First-principles data

Crystal & Space group & Case & measured & Functional & Remark & Calculated minimum direct band gap [eV] \\
\hline
Li$_3$NbS$_4$ & P$\bar{4}$3m & (001) plane strained biaxially by +2.25%, remaining dimensions unchanged & - & HSE06@PBE & - & 4.348 \\
WGeO4 & Pnna & - & - & HSE06@PBE & - & 2.360 \\
YTaO$_4$ & I$\bar{4}$m2 & - & YTaO4 (C2/c): optical gap 5.0 eV (single crystal, absorption edge from Tauc plots of polarized transmittance) & vdW-DF2 & - & 2.862 \\
TiSn$_2$S$_3$Se$_3$ & P3m1 & - & - & HSEsol & doubtful: the step to a band edge, which was taken from another method's bands, may not hold here & 1.021 \\
moissanite-6H (SiC) & - & - & SiC (cubic, F-43m): smallest direct gap 6.0 eV (300 K) & DFT-HSE06 & - & 4.191 \\
SnAsF & F-43m & at 6 GPa & - & r2SCANh & doubtful: the run may have ended in a false, metastable or unconverged electronic or spin state & 0.257 \\
WMoSe$_2$Te$_2$ & P$\bar{6}$m2 & (0001) plane strained biaxially by +1% & - & PBE+D3(BJ) & - & 0.431 \\
KCl & - & - & band gap 8.5 eV (NaCl structure, approximate value) & GW (G0W0@PBE) & - & 8.178 \\